We ran the learned potential PET-OMATPES, at its own relaxed structure and not DFT's on K4VP2I2 (P4_2/m, No. 84) and found that its equilibrium volume predicted by a machine-learned interatomic potential is 42.69 Å3/atom, its MLFF formation energy at the MLFF-optimized geometry is -1.099 eV per atom and its ML-predicted energy above hull at the ML-relaxed geometry is 54 meV atom⁻¹.
We ran hybrid DFT (HSE06) on Cu2ZnTiS4 (P-42m) and found that its computed smallest valence-to-conduction band separation at the same k-point is 2.87 eV and its theoretical density is 3.53 g cm⁻³.
When Cu2IO6 (C2/m, No. 12) is calculated with DFT (r2SCAN), the maximum local magnetic moment is 0.85 μB, the magnetisation μ_0M is 0.32 T, the modulus of the electron spin polarization P(E_F) is 100 % and the energetic preference for ferromagnetism over the lowest-lying alternative ordering is 1 meV per magnetic atom.
When NiCoTi2O6 (R3, No. 146) is calculated with r²SCAN+U, the net magnetic moment μ is 0.00 Bohr magnetons per atom.
When CoP (Pnma) is calculated with DFT (r2SCAN), the net magnetic moment μ is 0.14 Bohr magnetons per atom.
We ran DFT (r2SCAN) on CaSc2Ge2 (I4/mmm, No. 139) and found that its theoretical density is 3.88 g cm⁻³, its E_coh per atom is 4.24 eV per atom and its Fermi-level density of states is 0.58 per eV per atom.
When Ra2LaBiO6 (R-3, No. 148) is calculated with r²SCAN, of the electrons alone, at long wavelengths, the optical index n is 2.124 and the linear birefringence is 0.013.
In experiments on CeIr3 (R-3m), the volume is 17.65 Å³/atom (diffraction). We ran DFT (PBE) on CeIr3 (P6_3/mmc, No. 194) and found that its volume is 17.2 Å3/atom.
We ran r²SCAN+rVV10 on CsHg2Se3 (C2) and found that its heat of formation is -0.56 eV per atom.
We ran r²SCAN+rVV10 on SrGa4 (I4/mmm, No. 139) and found that its shear modulus is 33 GPa and its E-modulus is 84 GPa.
We ran DFT (r2SCAN) on Li3Pt2Sb2 (I-42d, No. 122) (no spin) and found that its heat of formation is -0.73 eV per atom.
Experiment gives TlTe (tetragonal, I4/mcm) a density of 8.42 g/cm³. We ran r²SCAN+rVV10 on TlTe (P63/mmc) and found that its theoretical density is 7.48 g cm⁻³, its ΔE vs. competing phases is 69 meV atom⁻¹ and its E_coh per atom is 2.64 eV per atom.